First-principles data

compound, space group, case, functional, volume per atom [Å³ per atom], measured
Al2SbBr, Cm, -, PBE+D3(BJ), 27.8, -
CsCl-type RuSi, -, -, SCAN, 12.1, -
BaCa2Ti3O9, Cmmm, +1.5% biaxial strain in the (100) plane, rigid-ion Morse (force field), 12.1, -
CaBeO2, "I-42d, no. 122", -, GGA-PBEsol, 10.1, -
Na3Bi, Fm-3m, -, GGA-PBEsol, 27.4, -
Si, "Pm-3m, no. 221", -, DFT-LDA, 15.6, Si (Fd-3m): volume = 20.02 Å³/atom (diffraction)
Y2FeCo3B4, C222, +3.6% uniaxial strain along [001], vdW-DF, 12.7, -
Cd2Na, "Fd-3m, no. 227", -, SevenNet-l3i5 (machine-learned potential), 25.7, -
Al3Ga2P4As, "Imm2, no. 44", -, MACE-MPA-0 (machine-learned potential), 21.3, -
NiCo3Fe2, "Cm, no. 8", -, EAM (force field), 11.3, -
FePSe3, "C2/m, no. 12", -, rev-vdW-DF2, 19.9, FePSe3 (R3): volume = 22.43 Å³/atom (diffraction)
SnSiO4, "P2, no. 3", -2% biaxial strain in the (001) plane, SevenNet-0 (machine-learned potential), 15.5, -
GeSi3, "C2/m, no. 12", -, r2SCAN meta-GGA, 20.7, -
Ga2PAs, "P3m1, no. 156", -, GFN1-xTB (tight binding), 23.2, -
AlScGaInS6, "R3, no. 146", -, GGA-PBEsol, 19.3, -
TaScO4, "P-4m2, no. 115", at 5 GPa, DFT-LDA, 9.8, -